Calculated properties

At the GGA-PBEsol level, CsCl (space group F-43m) shows a volume of 56.2 Å^3/atom. In the lab, CsCl (Pm-3m) shows a volume of 34.84 Å³/atom (diffraction).
According to optB86b-vdW, zinc-blende Si0.5Ge0.5 (space group F-43m) has a volume of 21.6 Å^3/atom.
According to MS2, ordered W0.5Mo0.5 (space group P4/nmm) has a volume of 15.5 Å^3/atom.
At the DFT-LDA level, Cu2InAlO4 (space group R-3m) shows a volume of 11.5 Å^3/atom.
At the optB88-vdW level, WB (space group P-6m2) shows a volume of 11.5 Å^3/atom. Measurements on WB (I41/amd) find a volume of 10.27 Å³/atom (diffraction).
At the r²SCAN level, rock-salt SrS (space group Fm-3m) (-0.75% biaxial strain parallel to (001)) shows a volume of 27.3 Å^3/atom. Experiment gives unstrained SrS (Fm-3m) a volume of 27.27 Å³/atom (diffraction).
At the DFT-LDA level, ordered HgS0.5Se0.5 (space group P3m1) shows a volume of 26.3 Å^3/atom.
At the GGA-PBEsol level, SrPb3Te4 (space group Pm-3m) shows a volume of 34.2 Å^3/atom.
At the GGA-PBE level, Mg2Cd (space group Cmcm) shows a volume of 21.7 Å^3/atom.
According to GGA-PBEsol, ordered In0.5Al0.5P (space group R-3m) has a volume of 18.1 Å^3/atom.
At the r²SCAN+SOC level, tetragonal LaC2 (+1.2% biaxial strain parallel to (001)) shows a volume of 17.5 Å^3/atom. When unstrained LaC2 (I4/mmm) is measured, the volume is 16.95 Å³/atom (diffraction).
According to vdW-DF, MoP (space group P-6m2) (+3% biaxial strain in the (10-10) plane) has a volume of 15.8 Å^3/atom. Experiment gives unstrained MoP (P-6m2) a volume of 14.35 Å³/atom (diffraction).
According to GGA-PBEsol, K4ZnAs2 (space group R-3m) (+2% biaxial strain in the (0001) plane) has a volume of 36.8 Å^3/atom. When unstrained K4ZnAs2 (R-3m) is measured, the volume is 36.67 Å³/atom (293 K, diffraction).
At the rSCAN level, half-Heusler LiAlSi (P = 7.5 GPa) shows a volume of 15.7 Å^3/atom. In experiments on LiAlSi (F-43m) at ambient pressure, the volume is 17.38 Å³/atom (diffraction).
At the r²SCAN level, rock-salt ZrN (space group Fm-3m) shows a volume of 12.1 Å^3/atom. Experiment gives it a volume of 11.99 Å³/atom (diffraction).
According to vdW-DF-cx, zinc-blende CdSe (space group F-43m) (+0.8% biaxial strain in the (001) plane) has a volume of 28.7 Å^3/atom. As measured, unstrained CdSe (P63mc) has a volume of 28.05 Å³/atom (diffraction).
At the r²SCAN level, bcc Ba (under uniaxial strain of -2.4% in the [111] direction) shows a volume of 64.0 Å^3/atom. Experiment gives unstrained Ba (Im-3m) a volume of 63.44 Å³/atom (300 K, diffraction).
According to LAK, half-Heusler MgPtSb (space group F-43m) has a volume of 21.3 Å^3/atom.
According to GGA-PBEsol, wurtzite GaN (space group P63mc) has a volume of 11.4 Å^3/atom. In the lab, it shows a volume of 11.52 Å³/atom (diffraction).
According to GGA-PBEsol, ScAuGe (space group P63mc) (+1% biaxial strain parallel to (0001)) has a volume of 18.4 Å^3/atom. Measurements on unstrained ScAuGe (P63mc) find a volume of 18.34 Å³/atom (diffraction).
According to PBE+D3, ordered Na0.25Li0.75I (space group Pm-3m) has a volume of 28.2 Å^3/atom.
At the r²SCAN level, Ni3Si (space group Pm-3m) (P = 1.5 GPa) shows a volume of 10.3 Å^3/atom.
At the PET-OMat-S (machine-learned potential) level, NbRuRhGa (space group P4mm) shows a volume of 15.1 Å^3/atom.
At the PW91 level, CsCl-type RuAl shows a volume of 13.7 Å^3/atom. Measurements on it find a volume of 13.39 Å³/atom (diffraction).